DFT results

When Hf2GaC (P6_3/mmc) is calculated with DFT (r2SCAN), the volume is 16.2 Å³/atom.
We ran DFT (r2SCAN) on RuTaO4 (Cmmm) and found that its volume is 11.3 Å³/atom.
We ran DFT (r2SCAN) on MnIr8As23 (Pm) and found that its volume is 19.3 Å³/atom.
When Ba2PrGaS5 (Fmmm) is calculated with DFT (r2SCAN), the volume is 25.5 Å³/atom.
When TiSn15H64 (P1) is calculated with rev-vdW-DF2, the volume is 15.6 Å³/atom.
We ran hybrid DFT (HSE06) on In4AsP3 (I-42m) and found that its volume is 26.4 Å³/atom.
We ran hybrid DFT (HSE06) on CuMg2AlS4 (I-42m) and found that its volume is 20.7 Å³/atom.
When Hf4VN4 (I4/m) is calculated with DFT (r2SCAN), the volume is 12.3 Å³/atom.
When Sc3PdAl3Ge2 (P-62m) is calculated with r2SCAN+rVV10, the volume is 17.3 Å³/atom.
We ran DFT (r2SCAN) on Sc2Zr4N3 (P42/mnm) and found that its volume is 15.9 Å³/atom.
When CaHfRh4Si4 (P4/mmm) is calculated with DFT (r2SCAN), the volume is 15.8 Å³/atom.
When Nd2Fe4Ir13 (R3m) is calculated with DFT (r2SCAN), the volume is 15.7 Å³/atom.
When magnesium iodate (P3) is calculated with r2SCAN+rVV10, the volume is 13.9 Å³/atom.
We ran r2SCAN+rVV10 on BeSiSb2 (P-4m2) and found that its volume is 24.3 Å³/atom.
When Ca2InN (P6_3/mmc) is calculated with DFT (r2SCAN), the volume is 23.0 Å³/atom. As measured, Ca2InN (Cmcm) has a volume of 22.16 Å³/atom (diffraction).
When Cu2MgGeTe4 (I-42m) is calculated with HSE06+D3, the volume is 27.1 Å³/atom.